At the DFT (r2SCAN) level, SrCu$_2$Sb$_2$ (I4/mmm, No. 139) shows a volume of 23.0 Å³/atom. At the isotropic Eliashberg theory in r2SCAN level, Hf4N3 (R-3m) shows a T$_c$ (iso. Eliashberg, r2SCAN) of 2.5 K. At the Boltzmann equation in r2SCAN+rVV10 level, MgBe$_2$Te$_3$ (Cc, No. 9) shows a proportion of κ$_L$ due to wave-like phonon tunnelling at 300 K (Boltzmann equation, r2SCAN) of 0.72 %, a r2SCAN Boltzmann-transport lattice thermal conductivity anisotropy (highest/lowest direction) at 300 K of 1.09, a lowest directional κ$_L$ at 300 K (r2SCAN, phonon BTE) of 14.66 W/(m K), an average phonon linewidth-to-frequency ratio at 300 K from the Boltzmann transport equation with r2SCAN of 0.53 % and a BTE-calculated mean phonon thermal conductivity κ$_{ph}$ at 300 K using the r²SCAN functional of 15.46 W/(m K). According to DFT (r2SCAN), Be$_5$Te$_3$Se$_2$ (C2, No. 5) has an enthalpy of formation of -0.63 eV atom⁻¹. At the DFT (r2SCAN) level, the (001) face of NbCuSi (P4/nmm, No. 129) shows a surface energy γ of 2.17 J/m². According to DFT (r2SCAN), ScPd$_2$In$_2$ (P-3m1, No. 164) has an enthalpy of formation of -0.74 eV atom⁻¹. At the r2SCAN+rVV10 level, the (001) face of Na$_3$Cd$_2$In$_9$ (Immm, No. 71) shows a WF of 3.61 eV. According to DFT (PBEsol), V$_3$N$_2$ (Pmn2$_1$, No. 31) has a volume of 9.5 Å³/atom. According to G0W0 from r2SCAN, Mg$_2$RuSn (P6$_3$/mmc, No. 194) has an excited-electron lifetime at 2 eV from one-shot GW of 5.5 fs, a hot-electron inelastic mean free path at 2 eV calculated with G0W0 of 3.0 nm, a hot-electron inelastic mean free path at 5 eV calculated with G0W0 of 1.4 nm, a G0W0 hole lifetime at 2 eV of 2.6 fs and an inelastic scattering length of holes at 2 eV in the G0W0 approximation of 0.6 nm. At the Boltzmann equation in r2SCAN level, RbV$_3$O$_8$ (P2$_1$/m, No. 11) shows a proportion of κ$_L$ due to wave-like phonon tunnelling at 300 K (Boltzmann equation, r2SCAN) of 23.00 %, a ratio of the largest to the smallest principal lattice thermal conductivity at 300 K calculated with r2SCAN of 2.64, a κ$_{lat}$ along the lowest-conductivity axis (T = 300 K, r²SCAN) of 0.77 W/(m K), a r2SCAN average phonon linewidth-to-frequency ratio at 300 K of 3.0 % and a BTE-calculated mean phonon thermal conductivity κ$_{ph}$ at 300 K using the r²SCAN functional of 1.49 W/(m K). According to the Bethe-Salpeter equation for an X-ray absorption spectrum (on r2SCAN's bands), nitratine (NaNO3) (R-3c) has a BSE-calculated cross-section σ at the first peak of the nitrogen K-edge NEXAFS spectrum of 7.28 Mb. At the hybrid DFT (HSE06) level, pre-perovskite PbTiO3 (I4/m) shows a volume of 14.8 Å³/atom. Experiment gives it a volume of 14.65 Å³/atom (293 K, diffraction). According to DFT (r2SCAN), the (110) surface of SrNb2O6 (Pbcn) has a surface energy γ of 0.93 J/m². According to r2SCAN with the coupling to phonons, La$_3$Os (Pnma, No. 62) has a Sommerfeld constant γ from r2SCAN of 24.57 mJ/(mol K²). According to DFT (r2SCAN), Fe$_5$B$_3$ (I4/mcm, No. 140) has an enthalpy of formation of -0.24 eV atom⁻¹. At the hybrid DFT (HSE06) level, Mg$_3$ZnS$_4$ (P-43m, No. 215) shows a theoretical bandgap energy of 4.10 eV. According to strained cells' stresses (r2SCAN+rVV10), In$_2$Te$_2$S (R3m, No. 160) (temperature: 600, bands: hse06, carriers: holes, doping: 19) has a P-wave modulus (AMSET input) of 43 GPa. According to r2SCAN+rVV10, the (210) face of Ba$_3$Sn$_2$ (P4/mbm, No. 127) has a surface energy γ of 0.59 J/m². At the DFT (r2SCAN) level, Zr3Rh3Al (Cmcm) shows a total magnetic moment per atom of 0.00 μB per atom. According to DFT (r2SCAN), Y$_3$AlS$_6$ (Cmc2$_1$, No. 36) has an incompressibility of 70 GPa. At the hybrid DFT (HSE06) level, rhombohedral Ge$_4$Sb$_2$Te$_7$ shows a theoretical bandgap energy of 0.59 eV. At the DFT (r2SCAN) level, ZrW2 (Fd-3m) shows a volume of 18.5 Å³/atom. As measured, ZrW2 (Fd-3m) has a volume of 18.51 Å³/atom (diffraction). According to PBE0, InAsO3 (Pnma) has a theoretical smallest direct gap of 4.20 eV, a theoretical band-gap energy (incl. SOC) of 4.05 eV, a density ρ of 6.33 g/cm^3 and an E$_{hull}$ (compound itself excluded from the hull) of 68 meV per atom. At the isotropic Eliashberg theory in r2SCAN level, BaPdGe$_2$ (Cmcm, No. 63) shows a superconducting T$_c$ within the isotropic approximation to Eliashberg theory of 3.9 K. According to r2SCAN+rVV10, with independent particles, La$_4$Mn$_3$RuSi$_4$ (P-4m2, No. 115) has a film extinction coefficient at 193 nm of 1.86, a n (film, λ = 193 nm) of 1.44 and a thickness for OD 3 at 193 nm of 59 nm. At the DFT (r2SCAN) level, RbDyO$_2$ (R-3m, No. 166) shows a volume of 17.1 Å³/atom. In experiments on RbDyO2 (R-3m), the volume is 16.96 Å³/atom (diffraction). According to PBEsol, with independent particles, Co$_2$Ni$_4$Cu (R-3m, No. 166) (gap: HSE06, wavelength: 365, period: 100, width: 30, height: 150) has a n (film, λ = 365 nm) of 1.42 and a film extinction coefficient at 365 nm of 3.16. According to HSE06+D3, Hg$_2$CdTe$_3$ (Imm2, No. 44) has a volume of 33.5 Å³/atom. According to DFT (r2SCAN), Cu$_2$CdSiSe$_4$ (I-42m, No. 121) has a density ρ of 5.41 g/cm^3, an E$_{hull}$ (compound itself excluded from the hull) of -3 meV per atom and an atomisation energy per atom of 3.43 eV atom⁻¹. At the hybrid DFT (HSE06) level, Ag2CuGeO4 (C2/m) (temperature: 300) (remark: without scattering by spins) shows a BTE-calculated κ$_{latt}$ in the direction of easiest heat flow at 300 K (DFT-HSE06) of 22.33 W/(m K), a mean lattice contribution to the thermal conductivity at 300 K with all elements monoisotopic (Boltzmann equation, HSE06) of 16.58 W/(m K), a phonon thermal conductivity along a at 300 K from the BTE with HSE06 force constants of 18.15 W/(m K), a bb component of the lattice thermal conductivity tensor at 300 K (BTE with HSE06 force constants) of 22.33 W/(m K) and a κ$_L$,c (300 K, BTE, HSE06) of 7.59 W/(m K). According to DFT (r2SCAN), 3R-CaGe$_2$ has an enthalpy of formation of -0.56 eV atom⁻¹. At the DFT (r2SCAN) level, Pr3ScO6 (R-3) shows a max. principal κ$_L$ (300 K, BTE, r2SCAN) of 7.79 W/(m K).